Crystal & Symmetry & Theory & Volume [Å³ per atom] & lab value \\
\hline
TiW2CN2 & P-6m2 & PET-MAD-S 1.6 (machine-learned potential) & 10.1 & - \\
monoclinic TiHfO4 & C2/m & MACE-MPA-0 (machine-learned potential) & 13.1 & - \\
monoclinic AgAu3Pd2 & C2/m & DFT-r2SCAN & 16.6 & - \\
orthorhombic Pb2Sn2SSe2Te & Pmmm & DFT (LDA) & 26.9 & - \\
T2-phase NbNaO3 & - & DFT-PBEsol & 11.9 & NbNaO3 (Pbcm): volume 11.89 Å³/atom (diffraction) \\
monoclinic V2PAsS6 & Cm & PBE+D3(BJ) & 19.3 & - \\
orthorhombic PtZrSi & Pnma & DFT-PBE & 16.5 & volume 16.17 Å³/atom (295 K, diffraction) \\
thortveitite (Sc2Si2O7) & - & rigid-ion Morse (force field) & 11.7 & volume 11.47 Å³/atom (diffraction) \\
Bi-I & - & DFT-PBE & 36.7 & volume 35.38 Å³/atom (diffraction) \\
rock-salt SnS & Fm-3m & DFT-r2SCAN & 24.3 & volume 24.39 Å³/atom (diffraction) \\
trigonal Sn2AuPd & P-3m1 & PET-MAD-S 1.6 (machine-learned potential) & 21.4 & - \\
rhombohedral Mo2LiNaO6 & R32 & PET-MAD-S 1.6 (machine-learned potential) & 10.8 & - \\
orthorhombic AlSc2N3 & Immm & r2SCAN+D3(BJ) & 10.3 & - \\
CaPd2As2 & I4/mmm & DFT-PBEsol & 18.6 & - \\
Ga2AlNAs2 & I-4m2 & rev-vdW-DF2 & 19.1 & - \\
α-SnO & P4/nmm & PBE+D3(BJ) & 17.5 & volume 17.46 Å³/atom (diffraction) \\
rhombohedral FeCu & R-3m & EAM (force field) & 11.8 & - \\
triclinic In2AgRbBr8 & P-1 & DFT-r2SCAN & 31.6 & - \\
phenacite-type Ge3N4 & - & DFT-r2SCAN & 12.3 & - \\
orthorhombic Mo2NbTi & Imm2 & DFT-PBEsol & 15.9 & - \\
tetragonal In2Ag5Cd & I4/mmm & DFT-PBEsol & 18.2 & - \\
tetragonal ZnLiPTe4 & I-4 & rev-vdW-DF2 & 31.4 & - \\
Hg3ZnSe2TeS & Pm & DFT-PBEsol & 27.7 & - \\
GaAlSb2 & Pmc21 & SevenNet-l3i5 (machine-learned potential) & 30.0 & - \\